Simulation summary

According to rVV10, GaB3N2Sb2 in No. 25 has an atomic volume of 16.0 Å³/atom. According to r²SCAN+rVV10, Hf2Pd in No. 139 has an atomic volume of 19.0 Å³/atom. Experimentally, it has a volume of 19.48 Å³/atom (diffraction). According to optB88-vdW, Li4TaBiNb2O12 in No. 146 (+3% uniaxial strain along [0001], other dimensions held) (remark: doubtful: it includes the strain energy of another functional's geometry) has an elastic strain energy of 1.310 meV atom⁻¹. At the PET-OMAD-S (machine-learned potential) level, SnGe in No. 186 (+2.4% biaxial strain in the (11-20) plane) shows a frequency of the lowest Γ-point optical mode (negative values denote imaginary frequencies) of 36.28 1/cm. According to r2SCAN, FeCoNi2 in No. 119 has a DOS within ~0.2 eV of EF of 0.853 states/eV per atom, an average Fermi velocity of 2.929 10⁵ m/s, a spin polarization near the Fermi level of -68.45 % and a largest local spin magnetic moment μ_spin of 2.981 Bohr magnetons. At the PBE level, a 2D form of Sc2Ge2Se5 (+1% biaxial strain in its plane) shows a calculated Eg (direct) of 0.816 eV. At the PBEsol level, GaAl7As4Sb4 in Cm (-1.5% biaxial strain in the (100) plane) shows an electron effective mass m* of 0.14 m_0. At the PBE level, Y2GeSiO7 in No. 8 (-0.5% biaxial strain in the (010) plane) shows an a of 6.949 Å, a b lattice parameter of 9.201 Å, a unit cell dimension c of 4.868 Å, a crystal density of 4.263 g cm⁻³, an avg. NN distance rNN of 1.794 Å and a minimum first-shell distance around Ge of 1.752 Å. According to PBEsol, MgAgAs-type ErNiSb (-2.25% biaxial strain in the (001) plane) has a calculated electronic band gap of 0.00 eV. At the LDA level, Co3Pd in No. 187 shows a total magnetic moment per atom of 1.29 Bohr magnetons per atom. According to MACE-MPA-0 (machine-learned potential), BiFeO3 (bismuth iron oxide) in No. 161 (+0.5% biaxial strain in the (0001) plane) (remark: not the ground state) has an elastic strain energy of 0.593 meV atom⁻¹ and a mean biaxial stress (tension positive) of 1.433 GPa. According to MACE-MPA-0+D3(BJ) (machine-learned potential), ScGaAl2O6 in No. 146 has an atomic volume of 9.6 Å³/atom. At the GFN1-xTB (tight binding) level, 2H-niobium(IV) sulfide (at 8 GPa) shows a DOS within ~0.2 eV of EF of 1.262 states/eV per atom. According to PBEsol, a sheet of ZrSe2 has a frequency of the lowest Γ-point optical mode (negative values denote imaginary frequencies) of 103.0 1/cm. At the PBEsol level, Ce2SnO6 in No. 164 shows an atomic volume of 12.5 Å³/atom. At the PBE level, rutile vanadium(IV) oxide in No. 136 (+1.2% biaxial strain in the (001) plane) shows a total magnetic moment per atom of 0.33 Bohr magnetons per atom. At the r2SCAN level, SiGe2C in No. 187 shows an enthalpy of formation of 0.29 eV atom⁻¹. At the PET-OMat-S (machine-learned potential) level, CaMnFeBi2 in No. 119 shows a GH of 15.93 GPa, a polycrystalline Young's modulus (Hill) of 42.63 GPa, an elastic stiffness constant C11 of 52.86 GPa, an elastic stiffness constant C12 of 40.50 GPa, an elastic stiffness constant C13 of 35.53 GPa and an elastic stiffness constant C33 of 67.67 GPa. According to PET-OMat-S (machine-learned potential), Sr2MnCrO6 in No. 123 has a bulk modulus K of 141 GPa. According to PBEsol, Cd3Mg4S4Se3 in No. 160 (+1.2% biaxial strain in the (11-20) plane) has an atomic volume of 25.3 Å³/atom. According to PBE, InB5AsSb5 in No. 8 has a DOS within ~0.4 eV of EF of 0.114 states/eV per atom. At the PBE level, TeMoO6 in P4/mmm shows a crystal density of 4.748 g cm⁻³, an avg. NN distance rNN of 1.902 Å, an a of 5.406 Å and a unit cell dimension c of 3.824 Å. According to PBEsol, Zr4Al2SbP in No. 6 (+3% biaxial strain in the (001) plane) has a DOS within ~0.2 eV of EF of 0.325 states/eV per atom, an elastic strain energy of 19.49 meV atom⁻¹ and a mean biaxial stress (tension positive) of 5.391 GPa. At the SevenNet-l3i5 (machine-learned potential) level, Sr3TiRuO7 in No. 107 (-4.5% biaxial strain in the (110) plane) shows an elastic strain energy of 46.36 meV atom⁻¹ and a mean biaxial stress (tension positive) of -13.09 GPa. At the PBEsol level, cubic calcium difluoride shows an atomic volume of 13.3 Å³/atom. Measurements on CaF2 (Fm-3m) find a volume of 13.59 Å³/atom (diffraction). According to r2SCAN, SiGe5P8 in No. 6 has a crystal density of 3.331 g cm⁻³, an avg. NN distance rNN of 2.298 Å, an a of 9.848 Å, a b lattice parameter of 3.750 Å, a unit cell dimension c of 9.893 Å and an angle β between the conventional lattice vectors a and c of 119.3 degrees. According to PET-OMat-S+D3(BJ) (machine-learned potential), Hg4SSeTe2 in No. 111 (remark: without LO-TO splitting) has an ω_max(Γ) of 220 1/cm. According to PBE, Zn2TeS in No. 115 has a calculated Eg (direct) of 1.023 eV. According to PBE, Ag3CuCl2Br2 in No. 166 (at 3 GPa) has a ΔV/V of -5.666 %. According to r2SCAN, low-temperature germanium disulphide in No. 43 (remark: doubtful: it includes the strain energy of another functional's geometry) has an enthalpy of formation of -0.42 eV atom⁻¹. Experiment gives GeS2 (P21/c) a formation enthalpy of -125 kJ/mol (at 298 K, by fluorine bomb calorimetry). According to LDA, K4CdP2 in No. 166 has a calculated electronic band gap of 0.71 eV. At the PBE+D3(BJ) level, TaWMo2Se8 in Pmm2 (+2.25% biaxial strain in the (010) plane, other dimensions held) shows a DOS within ~0.4 eV of EF of 0.249 states/eV per atom, an elastic strain energy of 13.23 meV atom⁻¹ and a mean biaxial stress (tension positive) of 4.602 GPa.